Computed values

Within PBE, TlScS2 (space group P6_3/mmc) is found to have a volume of 23.5 Å³/atom.
wurtzite ZnO (space group P63mc) was studied in LDA, where its volume equals 11.3 Å³/atom. Experiment gives it a volume of 11.90 Å³/atom (298 K, diffraction).